DFT results

| compound | space group | functional | V/N [Å³/atom] | experimental value |
|---|---|---|---|---|
| thallium(I) oxide | R-3m, no. 166 | optB88-vdW | 23.9 | volume = 22.51 Å³/atom (diffraction) |
| rhenium tetraboride | P63/mmc, no. 194 | r2SCAN | 8.0 | - |
| Pb2Nb2O3(SeO3)4 | C2/c, no. 15 | vdW-DF3-opt2 | 15.6 | volume = 15.45 Å³/atom (293 K, diffraction) |
| silver tungstate | Pnn2, no. 34 | MS2 | 13.5 | - |